DFT results

Q: What does r²SCANh give for GeSc2Se2Te2 (space group Imm2)?
A: The calculated lowest direct band-gap energy E_dir is 0.996 eV.

Q: What does GGA-PBE give for AgIn2F3 (space group P-3m1)?
A: The calculated lowest direct band-gap energy E_dir is 1.164 eV.

Q: What does mBJ give for MgCdZn2S4 (space group P3m1) (-1% biaxial strain in the (0001) plane)?
A: The calculated lowest direct band-gap energy E_dir is 3.158 eV.

Q: What does GW (G₀W₀@PBE) give for wurtzite aluminum antimonide (space group P6_3mc) (-2.25% uniaxial strain parallel to [0001])?
A: The calculated lowest direct band-gap energy E_dir is 1.317 eV.
Measurements on unstrained AlSb (zincblende, F-43m) find a smallest direct gap of 2.3 eV (0 K, at zone centre).

Task: estimate the HSEsol result for TiPbO2Se (space group Pmm2).
Answer: calculated lowest direct band-gap energy E_dir 1.579 eV

Task: estimate the HSE06@PBE result for Si3CO8 (space group C2/m).
Answer: calculated lowest direct band-gap energy E_dir 5.280 eV

Task: estimate the GW (G₀W₀@PBEsol) result for MgZnO2 (space group Cmmm).
Answer: calculated lowest direct band-gap energy E_dir 3.727 eV
In the lab, MgZnO2 (alloy, P63mc) shows a band gap of 4.5 eV (film).

Q: What does PBEsol+D3(BJ) give for Al5InN6 (space group P31m) (+1.5% biaxial strain in the (0001) plane)?
A: The calculated lowest direct band-gap energy E_dir is 2.886 eV.